Task: estimate the PBEsol result for monoclinic ordered Sn0.25Ge1.75Pb [#8].
Answer: density 6.863 g/cm³, mean distance to the nearest neighbour 2.580 Å, lattice constant a 16.24 Å, lattice constant b 4.294 Å, lattice constant c 10.49 Å and β of the conventional cell 105.7 °

Task: estimate the PBEsol result for tetragonal HgO2SeZr [#123].
Answer: density 7.267 g/cm³, mean distance to the nearest neighbour 2.337 Å, lattice constant a 4.010 Å, lattice constant c 5.723 Å and mean distance from the Hg site to its 4 nearest neighbours 2.836 Å

Task: estimate the PBEsol result for tetragonal O5Rb2Sn2 [#123] (-2.4% [100] uniaxial strain).
Answer: density of states within about 0.2 eV of the Fermi level 0.113 states/eV per atom, energy relative to the unstrained cell 0.051 meV/atom and uniaxial stress, positive in tension -0.266 GPa

Q: What does PBE give for trigonal LaO6TiY2 [#156]?
A: The density of states at the Fermi level is 0.251 states/eV per atom, the spin polarisation near the Fermi level is 100 % and the largest spin moment on one atom is 0.866 μB.

Task: estimate the r2SCAN result for monoclinic O7ScSi2Y [#5] (biaxially strained by +1.2% in the (001) plane).
Answer: theoretical band gap 5.20 eV

Q: What does PBE give for Cs2S [P63/mmc]?
A: The volume is 40.2 Å³ per atom.
In the lab, Cs2S (Pnma) shows a volume of 39.93 Å³/atom (diffraction).

Task: estimate the PBEsol result for trigonal CdS2TeZn2 [#156] (biaxially strained by +0.5% in the (11-20) plane).
Answer: strain normal to the (11-20) plane -0.478 %

Q: What does LDA give for tetragonal AsIn4PSb2 [#82] (biaxially strained by +1.5% in the (001) plane)?
A: The energy relative to the unstrained cell is 2.847 meV/atom and the mean in-plane stress, positive in tension is 1.025 GPa.

Q: What does LDA give for monoclinic InN8Sc6Y [#12] (external pressure of 12 GPa) (remark: doubtful: the gap is so narrow that the bands may be inverted)?
A: The mean electron effective mass is 0.23 electron masses.

Task: estimate the rigid-ion Morse (force field) result for orthorhombic O6SnSr2Zr [#38] (remark: doubtful).
Answer: lowest optical phonon at the zone centre (negative if imaginary) 81.07 cm⁻¹

Q: What does LDA give for tetragonal ordered Zn0.5Hg0.5I2 [#115]?
A: The theoretical band gap is 1.30 eV.

Q: What does PBE+U give for trigonal ordered Sn0.5Si0.5O2 [#164]?
A: The theoretical band gap is 1.68 eV.

Q: What does MEAM (force field) give for epsilon-Fe (remark: without LO-TO splitting)?
A: The highest zone-center phonon frequency is 257 cm⁻¹.

Q: What does optB86b-vdW give for HfTiGe2 [Cmmm]?
A: The formation energy is -0.50 eV per atom.

Task: estimate the GLLB-SC result for rorisite (CaClF).
Answer: mean electron effective mass 0.64 electron masses

Q: What does SevenNet-0 (machine-learned potential) give for tetragonal BaCaO6Ti2 [#121] (with the lattice vectors of SrCaTi2O6)?
A: The lowest optical phonon at the zone centre (negative if imaginary) is -90.11 cm⁻¹.